{"compound": "WMoO6", "space_group": "Pm", "system": "sheet, 2 layers", "method": "vdW-DF-C09", "calculated smallest direct gap [eV]": 1.543}
{"compound": "MgZn3O4", "space_group": "Pm, No. 6", "system": "Ga incorporated on the Zn sublattice (site 2 of 3), 1 out of 12", "method": "GGA-PBEsol", "lattice constant a [Å]": 5.203, "lattice constant b [Å]": 3.256, "lattice constant c [Å]": 5.621, "mean distance from the doped site to its 4 nearest neighbours [Å]": 1.884, "change in volume per atom [%]": 0.836}
{"compound": "Pb2ZrTiO6 (PZT 50/50)", "space_group": "Fm-3m, No. 225", "method": "GGA-PBE", "calculated band gap [eV]": 2.38}
{"compound": "Heusler VMn2Al", "space_group": "Fm-3m, No. 225", "lab value": "saturation moment per atom = 0.5 μB (L2_1 Heusler)", "method": "r²SCAN", "remark": "doubtful", "magnetic moment [μB per atom]": 0.50}
{"compound": "Al4AsPSb2", "space_group": "P-42m, No. 111", "method": "PET-MAD-S 1.6 (machine-learned potential)", "volume [Å³ per atom]": 25.4}
{"compound": "GeSiO3", "space_group": "R-3", "system": "sheet, 2 layers", "method": "HSE06@PBE", "ionization energy [eV]": 6.14}
{"compound": "In3Al2P5", "space_group": "R3m, No. 160", "system": "(11-20) face, 8.2 Å slab", "lab value": "In3Al2P5 (alloy, P63mc): band gap = 2.23 eV (nanostructure, 300 K, photoluminescence)", "method": "GGA-PBE", "calculated band gap [eV]": 1.45}
{"compound": "Cd2SnO4", "space_group": "Fd-3m", "lab value": "Cd2SnO4 (Pbam): volume = 12.51 Å³/atom (diffraction)", "method": "SevenNet-l3i5 (machine-learned potential)", "volume [Å³ per atom]": 14.5}
{"compound": "MgGeP2", "space_group": "I-42d", "system": "neutral P vacancy, 32-atom cell, from the pure elements", "method": "r²SCAN+D3(BJ)", "remark": "doubtful: it includes the strain energy of another functional's geometry", "formation energy [eV]": 2.55}
{"compound": "AuCu", "system": "(110) slab, approx. thickness 10 Å, Ga instead of the outermost Au", "method": "GGA-PBEsol", "remark": "doubtful", "density of states within about 0.2 eV of the Fermi level [states/eV per atom]": 0.327}
{"compound": "Ag3AsSe4", "space_group": "I-42m, No. 121", "system": "Cd incorporated on the Ag sublattice (site 1 of 2), 1 out of 12", "method": "GGA-PBEsol", "substitution energy [eV]": -0.78}
{"compound": "Sn4Se3S5", "space_group": "Cm, No. 8", "system": "two-dimensional (2D) nanosheet, layer count 2", "method": "PBE+D3", "remark": "doubtful", "electron affinity [eV]": 5.34}